First-principles data

[PET-OMat-S (machine-learned potential)] zirconium niobium molybdenum nitride ZrNb2MoN4 (Cm, No. 8), (100) biaxial strain, ε = +1%: E_strain = 3.257 meV atom⁻¹, mean biaxial stress (tension positive) = 4.377 GPa
[DFT-PBEsol] VNbO4 (Cmmm), +1% biaxial strain in the (001) plane: cell parameter a = 6.634 angstrom, lattice parameter b = 6.727 angstrom, lattice constant c = 2.928 angstrom, density = 5.283 g cm⁻³, mean nearest-neighbour (NN) spacing = 1.979 angstrom, minimum distance from V to its nearest neighbors = 1.963 angstrom
[DFT-PBE] Ni6GeSi (P4/mmm), +1% uniaxial strain along [001]: volume per atom = 11.2 A^3/atom
[DFT-PBE] In2ZrN2S2 (P-6m2): E_form = -0.37 eV atom⁻¹
[DFT-PBE] Au-Cu-Sn compound AuCuSn2 (C2/m, No. 12), -2% [001] uniaxial strain: DOS near E_F (about ±0.4 eV) = 0.371 states/eV per atom, σ (uniaxial, tension positive) = -2.566 GPa
[DFT-PBEsol] rock-salt RbCl, (001) biaxial strain, ε = +3% (remark: without LO-TO splitting): top zone-centre optical mode = 125 1/cm [lab value: RbCl (Fm-3m): highest zone-centre phonon = 118 cm⁻¹ (film, far-infrared transmission)]
[PET-OMat-S (machine-learned potential)] gamma′-Fe4C (Pm-3m, No. 221): lowest zone-center optical phonon frequency (negative if imaginary) = 138.6 1/cm
[PBE+D3(BJ)] In2PI (P3m1, No. 156), (0001) biaxial strain, ε = +1.6%: cell parameter a = 4.157 angstrom, lattice constant c = 23.47 angstrom, density = 5.496 g cm⁻³, mean nearest-neighbour (NN) spacing = 2.876 angstrom, minimum distance from I to its nearest neighbors = 3.084 angstrom, longest I–neighbour distance in the first coordination sphere = 3.174 angstrom
[DFT-PBEsol] LaSb2FeO6 (R3, No. 146), at p = 7.5 GPa: net spin moment = 0.50 μB/atom
[DFT-PBE] ordered InSe0.5S0.5 (Pmn2_1, No. 31), (001)-plane biaxial strain: +1.6%, cell clamped out of plane: computed E_g^dir = 1.404 eV
[DFT-PBE] sodium tantalum oxide NaTaO3 (R-3, No. 148): CBM effective mass = 2.07 m₀
[DFT-PBE] Fe2Ni2N (P4/mmm), -2.4% biaxial strain in the (001) plane: volume per atom = 10.4 A^3/atom
[DFT-PBE] ordered Ta0.5Nb0.5P (Imm2, No. 44): E_form = -1.01 eV atom⁻¹
[PET-OMat-S (machine-learned potential)] fcc Ag: K_0 = 87 GPa [lab value: bulk modulus = 104 GPa (fcc)]
[DFT-PBEsol] indium gallium oxide InGaO3 (R-3c, No. 167): E_form = -1.68 eV atom⁻¹
[DFT-r2SCAN] tantalum aluminum carbide Ta2Al3C4 (P6_3/mmc, No. 194), at p = 7.5 GPa: DOS near E_F (about ±0.4 eV) = 0.126 states/eV per atom